When gold silicide (AuSi2) [#61] is calculated with r²SCAN, the lattice constant a is 6.186 Å, the lattice constant b is 6.229 Å, the lattice constant c is 10.87 Å, the density is 8.025 g/cm³, the mean distance to the nearest neighbour is 2.391 Å and the shortest distance from Au to its first shell of neighbours is 2.475 Å. We ran HSE06 on hafnium titanium platinum antimonide (HfTi2Pt4Sb4) [#42] and found that its lattice constant a is 8.816 Å, its lattice constant b is 8.814 Å, its lattice constant c is 12.22 Å, its density is 10.79 g/cm³ and its mean distance to the nearest neighbour is 2.650 Å. We ran r²SCAN on palladium platinum nickel germanide (PdPtNi2Ge2) [#99] and found that its lattice constant a is 3.626 Å, its lattice constant c is 6.178 Å, its density is 11.53 g/cm³ and its mean distance to the nearest neighbour is 2.391 Å. We ran r²SCAN on intermetallic NiPtAu2Ag4 [#6] (-1.5% biaxial strain in the (001) plane) and found that its lattice constant a is 4.790 Å, its lattice constant b is 2.815 Å, its lattice constant c is 9.617 Å, its density is 14.05 g/cm³, its mean distance to the nearest neighbour is 2.761 Å and its shortest distance from Au to its first shell of neighbours is 2.746 Å. When intermetallic RuFeCoGa [#216] is calculated with r²SCAN, the lattice constant a is 5.844 Å, the density is 9.503 g/cm³ and the mean distance to the nearest neighbour is 2.531 Å. When V4Pd4AgAu3 [C2] (-1% biaxial strain in the (001) plane) is calculated with PBEsol, the lattice constant a is 9.033 Å, the lattice constant b is 8.158 Å, the lattice constant c is 4.782 Å, the density is 12.69 g/cm³, the mean distance to the nearest neighbour is 2.681 Å and the shortest distance from V to its first shell of neighbours is 2.690 Å. When HfOSe [#129] is calculated with HSE06, the lattice constant a is 3.612 Å, the lattice constant c is 6.640 Å, the density is 10.48 g/cm³, the mean distance to the nearest neighbour is 2.397 Å, the shortest distance from Se to its first shell of neighbours is 2.837 Å and the longest distance from Se to its first shell of neighbours is 3.091 Å. We ran r²SCAN on manganese iron germanide (MnFe6Ge6) [#191] and found that its lattice constant a is 5.011 Å, its lattice constant c is 8.105 Å, its density is 7.780 g/cm³ and its mean distance to the nearest neighbour is 2.522 Å. When In2Al5P3As4 [#160] (at 4 GPa) is calculated with r²SCAN, the lattice constant a is 3.970 Å, the lattice constant c is 68.33 Å, the density is 4.044 g/cm³, the mean distance to the nearest neighbour is 2.408 Å, the shortest distance from Al to its first shell of neighbours is 2.322 Å and the longest distance from Al to its first shell of neighbours is 2.428 Å. We ran r²SCAN+D3(BJ) on CBr3F (tribromofluoromethane) [#62] (at 1.5 GPa) and found that its lattice constant a is 8.068 Å, its lattice constant b is 9.355 Å, its lattice constant c is 6.148 Å, its density is 3.875 g/cm³, its mean distance to the nearest neighbour is 1.697 Å and its shortest distance from F to its first shell of neighbours is 1.339 Å. In the lab, CBr3F (Pnma) shows a = 8.493, b = 9.644, c = 6.227 Å (1.5 K, powder neutron diffraction, on the paper's own axes). We ran HSE06 on Mg2CdZnTe4 [I-42m] (+1% biaxial strain in the (001) plane) and found that its lattice constant a is 6.476 Å, its lattice constant c is 25.25 Å, its density is 4.623 g/cm³, its mean distance to the nearest neighbour is 2.733 Å, its shortest distance from Te to its first shell of neighbours is 2.683 Å and its longest distance from Te to its first shell of neighbours is 2.838 Å. We ran r²SCAN on titanium tantalum niobium carbide (Ti2Ta2Nb2C3) [#12] (-1.5% uniaxial strain along [100]) and found that its lattice constant a is 10.77 Å, its lattice constant b is 3.141 Å, its lattice constant c is 7.578 Å, its density is 9.181 g/cm³, its mean distance to the nearest neighbour is 2.142 Å and its shortest distance from C to its first shell of neighbours is 2.130 Å. We ran r²SCAN on V2MoSn [Ama2] and found that its lattice constant a is 4.980 Å, its lattice constant b is 7.039 Å, its lattice constant c is 7.085 Å, its density is 8.466 g/cm³, its mean distance to the nearest neighbour is 2.550 Å and its shortest distance from Sn to its first shell of neighbours is 2.756 Å. When As2S2Se [R-3m] (+0.75% biaxial strain in the (0001) plane) is calculated with HSE06+D3, the lattice constant a is 3.663 Å, the lattice constant c is 27.56 Å, the density is 4.558 g/cm³, the mean distance to the nearest neighbour is 2.541 Å, the shortest distance from As to its first shell of neighbours is 2.486 Å and the longest distance from As to its first shell of neighbours is 2.763 Å. We ran r²SCAN on In8P4As3Sb [#156] and found that its lattice constant a is 4.275 Å, its lattice constant c is 28.20 Å, its density is 5.168 g/cm³ and its mean distance to the nearest neighbour is 2.598 Å. When intermetallic MnFe5CoNi [#71] (+1.5% biaxial strain in the (001) plane) is calculated with PBEsol, the lattice constant a is 5.633 Å, the lattice constant b is 5.706 Å, the lattice constant c is 5.523 Å, the density is 8.452 g/cm³, the mean distance to the nearest neighbour is 2.434 Å and the shortest distance from Fe to its first shell of neighbours is 2.434 Å. We ran HSE06 on Ba3SSe2 [#164] (-1% biaxial strain in the (11-20) plane) and found that its lattice constant a is 4.607 Å, its lattice constant c is 11.24 Å, its density is 4.795 g/cm³, its mean distance to the nearest neighbour is 3.232 Å, its shortest distance from Se to its first shell of neighbours is 3.269 Å and its longest distance from Se to its first shell of neighbours is 3.296 Å. When O3-lithium chromium oxide is calculated with PBEsol (remark: not the ground state), the lattice constant a is 2.913 Å, the lattice constant c is 14.18 Å, the density is 4.348 g/cm³, the mean distance to the nearest neighbour is 2.023 Å, the shortest distance from Li to its first shell of neighbours is 2.127 Å and the longest distance from Li to its first shell of neighbours is 2.127 Å. In experiments on it, a = 2.905, c = 14.44 Å (CsCl2I type). We ran r²SCAN on Zr3NiGe2Si2 [Pmm2] (at 20 GPa) and found that its lattice constant a is 3.712 Å, its lattice constant b is 6.793 Å, its lattice constant c is 4.812 Å, its density is 7.306 g/cm³, its mean distance to the nearest neighbour is 2.477 Å and its shortest distance from Ni to its first shell of neighbours is 2.337 Å. When C16H12N2O8PtS4 [#2] (at 6 GPa) is calculated with r²SCAN+D3(BJ), the lattice constant a is 7.258 Å, the lattice constant b is 7.350 Å, the lattice constant c is 8.716 Å, the density is 2.868 g/cm³, the mean distance to the nearest neighbour is 1.213 Å and the shortest distance from Pt to its first shell of neighbours is 2.273 Å. Experimentally, C16H12N2O8PtS4 (P-1) has a = 7.701, b = 8.451, c = 8.682 Å (173 K, X-ray diffraction, on the paper's own axes). We ran r²SCAN+D3(BJ) on zirconium platinum selenide (Zr3Pt2Se10) [#12] and found that its lattice constant a is 13.97 Å, its lattice constant b is 3.747 Å, its lattice constant c is 13.93 Å, its density is 6.621 g/cm³, its mean distance to the nearest neighbour is 2.596 Å and its β of the conventional cell is 90.92 °. When Fe2AsBr [R3m] is calculated with PBEsol (remark: not the ground state), the lattice constant a is 3.120 Å, the lattice constant c is 23.55 Å, the density is 6.687 g/cm³ and the mean distance to the nearest neighbour is 2.336 Å. When intermetallic TaRu8 [#139] (+0.5% uniaxial strain along [001]) is calculated with r²SCAN, the lattice constant a is 8.140 Å, the lattice constant c is 3.834 Å, the density is 12.94 g/cm³, the mean distance to the nearest neighbour is 2.644 Å, the shortest distance from Ta to its first shell of neighbours is 2.747 Å and the longest distance from Ta to its first shell of neighbours is 2.761 Å. When intermetallic Y2AuMg [#225] (+2% biaxial strain in the (111) plane) is calculated with r²SCAN, the lattice constant a is 7.407 Å, the density is 6.529 g/cm³, the mean distance to the nearest neighbour is 3.128 Å, the shortest distance from Au to its first shell of neighbours is 3.117 Å, the longest distance from Au to its first shell of neighbours is 3.237 Å and the strain normal to the (111) plane is -1.225 %. When intermetallic MgZrSc5Sn [#38] is calculated with r²SCAN, the lattice constant a is 5.195 Å, the lattice constant b is 6.431 Å, the lattice constant c is 11.11 Å, the density is 4.109 g/cm³ and the mean distance to the nearest neighbour is 3.155 Å. We ran HSE06+D3 on C14H24Si2 [#12] and found that its lattice constant a is 13.92 Å, its lattice constant b is 10.51 Å, its lattice constant c is 5.592 Å, its density is 1.056 g/cm³, its mean distance to the nearest neighbour is 1.133 Å and its β of the conventional cell is 107.2 °. Experiment gives it a = 14.083, b = 10.649, c = 5.723 Å (single crystal, 173 K, single-crystal X-ray diffraction, on the paper's own axes). When D022 VPt3 [I4/mmm] (+2.4% biaxial strain in the (001) plane) is calculated with PBEsol, the lattice constant a is 3.931 Å, the lattice constant c is 7.596 Å, the density is 18.00 g/cm³, the mean distance to the nearest neighbour is 2.733 Å, the shortest distance from Pt to its first shell of neighbours is 2.733 Å and the longest distance from Pt to its first shell of neighbours is 2.780 Å. In the lab, unstrained VPt3 (I4/mmm) shows a = 3.861, c = 7.824 Å (diffraction). We ran r²SCAN on NbGeAs [#129] and found that its lattice constant a is 3.584 Å, its lattice constant c is 7.940 Å, its density is 7.829 g/cm³ and its mean distance to the nearest neighbour is 2.666 Å. We ran rVV10 on C18H10F2N2O4 [#14] and found that its lattice constant a is 12.01 Å, its lattice constant c is 17.88 Å, its density is 1.689 g/cm³, its mean distance to the nearest neighbour is 1.185 Å and its β of the conventional cell is 117.8 °. When Sr2CaNAs [Imma] is calculated with PBEsol, the lattice constant a is 7.119 Å, the lattice constant b is 9.376 Å, the lattice constant c is 7.218 Å, the density is 4.195 g/cm³ and the mean distance to the nearest neighbour is 2.579 Å. When platinum niobium sulfide (PtNb2S6) [#12] (at 3 GPa) is calculated with r²SCAN+D3(BJ), the lattice constant a is 11.36 Å, the lattice constant b is 3.241 Å, the lattice constant c is 9.701 Å, the density is 5.842 g/cm³, the mean distance to the nearest neighbour is 2.386 Å and the shortest distance from Pt to its first shell of neighbours is 2.315 Å. When Cu2ZnSnSSe3 [#1] is calculated with r²SCAN, the lattice constant a is 5.624 Å, the lattice constant b is 5.629 Å, the lattice constant c is 6.876 Å, the density is 5.414 g/cm³, the mean distance to the nearest neighbour is 2.364 Å and the shortest distance from Zn to its first shell of neighbours is 2.349 Å.